Calculated properties

[revPBE] tetragonal potassium hexachloroniobate(V) (space group I-4m2) (remark: doubtful): harmonic mean of the directional hole effective masses = 1.674 m₀
[PBE] orthorhombic MnFePtCo5 (space group Pmmm): cell volume per atom = 12.0 Å3/atom
[MACE-MPA-0 (machine-learned potential)] monoclinic AlLuTa2O8 (space group P2): cell volume per atom = 11.6 Å3/atom
[AM05] tetragonal germanium oxide (space group I41/amd), in the TiO2 lattice: calculated lowest direct bandgap = 1.743 eV; vs measured: unstrained GeO2 (rutile, P42/mnm): band gap 4.68 eV (10 K, optical absorption)
[PBE] LiNbO3 (space group C2/m) (remark: doubtful: it includes the strain energy of another functional's geometry): ΔH_f = -2.55 eV atom⁻¹; vs measured: LiNbO3 (rhombohedral, R3c): formation enthalpy -1342 kJ/mol (powder, 298 K, oxide melt solution calorimetry with thermochemical cycle)
[PBE+D3(BJ)] orthorhombic tin(II) oxide (space group Pmn21), shear strain of +1.5% between the [001] and [100] directions: calculated lowest direct bandgap = 1.863 eV; vs measured: unstrained SnO (P4/nmm): smallest direct gap 2.5 eV
[PBE] rhombohedral ordered GaTe0.5Se0.5 (space group R-3m), +1% (11-20) biaxial strain: N(E) within ~0.2 eV of E_F = 0.407 states/eV per atom
[AM05] tetragonal CaSnGe2 (space group P4/mmm): cell volume per atom = 22.0 Å3/atom
[PBE0] HfZrO4 (space group P-4m2): calculated lowest direct bandgap = 6.746 eV
[PBE+D3(BJ)] monoclinic ordered AlP0.5As0.5 (space group Cc) (remark: doubtful): CBM effective mass = 0.32 m₀
[HSE06@PBE] InGaN2 (space group P3m1), -1.2% uniaxial strain along [0001]: calculated band gap E_g = 1.42 eV; vs measured: In0.5Ga0.5N (alloy, wurtzite, P63mc): band gap 1.75 eV (film, 295 K, optical absorption)
[PBE] trigonal Cd3MnAs2I2 (space group P3m1), under uniaxial strain of +2% in the [1-100] direction: magnetic moment per atom = 0.62 μB/atom